Simulation summary

We ran DFT-r2SCAN on Y$_{3}$Fe (Pnma) and found that its principal EFG component V$_{zz}$ at the Fe site is -2.33 ×10²¹ V/m² and its η of the EFG at Fe is 0.55.
When MgTiTa (P4/nmm) is calculated with DFT-r2SCAN, the principal EFG component V$_{zz}$ at the Mg site is -0.31 ×10²¹ V/m², the η of the EFG at Mg is 0.00, the magnitude of C$_{Q}$(Mg) is 1.49 MHz, the highest NQR transition frequency for Mg is 0.446 MHz, the principal EFG component V$_{zz}$ at the Ti site is 1.24 ×10²¹ V/m² and the η of the EFG at Ti is 0.00.
When NiTe (R-3m) is calculated with r2SCAN+rVV10, the principal EFG component V$_{zz}$ at the Ni site is 2.42 ×10²¹ V/m², the η of the EFG at Ni is 0.00, the magnitude of C$_{Q}$(Ni) is 9.46 MHz, the highest NQR transition frequency for Ni is 4.73 MHz, the principal EFG component V$_{zz}$ at the Te site is -11.2 ×10²¹ V/m² and the η of the EFG at Te is 0.00.
We ran DFT-r2SCAN on Zr$_{2}$Ti (Cmcm) and found that its principal EFG component V$_{zz}$ at the Zr site is 5.69 ×10²¹ V/m², its η of the EFG at Zr is 0.36, its magnitude of C$_{Q}$(Zr) is 24.2 MHz, its highest NQR transition frequency for Zr is 7.09 MHz, its principal EFG component V$_{zz}$ at the Ti site is -1.03 ×10²¹ V/m² and its η of the EFG at Ti is 0.09.
When KCN7 (P21/c) is calculated with DFT-r2SCAN, the principal EFG component V$_{zz}$ at the K site is 0.84 ×10²¹ V/m², the η of the EFG at K is 0.80, the magnitude of C$_{Q}$(K) is 1.22 MHz, the highest NQR transition frequency for K is 0.672 MHz, the principal EFG component V$_{zz}$ at the C site is -1.28 ×10²¹ V/m² and the η of the EFG at C is 0.67.
When SiO$_{2}$ (Ia-3d) is calculated with DFT-r2SCAN, the principal EFG component V$_{zz}$ at the Si site is 0.76 ×10²¹ V/m², the η of the EFG at Si is 0.00, the principal EFG component V$_{zz}$ at the O site is 9.35 ×10²¹ V/m², the η of the EFG at O is 0.09, the magnitude of C$_{Q}$(O) is 5.79 MHz and the highest NQR transition frequency for O is 1.73 MHz. Measurements on SiO2 (P41212) find a field gradient asymmetry of 0.125 (for O) and a quadrupole coupling of 5.3 MHz (for O, for ¹⁷O).
We ran DFT-r2SCAN on La$_{8}$Co$_{4}$Ag (C2/m) and found that its principal EFG component V$_{zz}$ at the Ag site is -19.2 ×10²¹ V/m² and its η of the EFG at Ag is 0.26.
We ran DFT-r2SCAN on Zr3Fe8Al (R3m) and found that its principal EFG component V$_{zz}$ at the Al site is -0.05 ×10²¹ V/m², its η of the EFG at Al is 0.00, its magnitude of C$_{Q}$(Al) is 0.171 MHz and its highest NQR transition frequency for Al is 0.051 MHz.